Simulation summary

| crystal | symmetry | system | method | result | lab value |
|---|---|---|---|---|---|
| SrCaNb2O6 | Pmn21 | - | LDA | average DOS within approximately ±0.4 eV of the Fermi level 0.297 states/eV per atom | - |
| Cd5Hg2STe6 | Cm | - | GGA-PBEsol | E_form -0.3 eV per atom | - |
| anatase TiO2 | I41/amd | - | r²SCAN | electron effective mass m* 0.63 m_0 | electron mass 1 m_e (anatase, single crystal) |
| Hf6PtAl2 | P-62m | +0.8% [1-100] uniaxial strain | r²SCAN | unit cell dimension a 7.944 Å; c 3.329 Å; density 12.12 g/cm^3; average nearest-neighbour interatomic distance 2.825 Å; shortest Al–neighbor distance in the first coordination shell 2.927 Å; maximum distance from Al to its first-shell neighbors 2.948 Å | unstrained Hf6PtAl2 (P-62m): a = 7.905, c = 3.344 Å (polycrystal, X-ray powder diffraction) |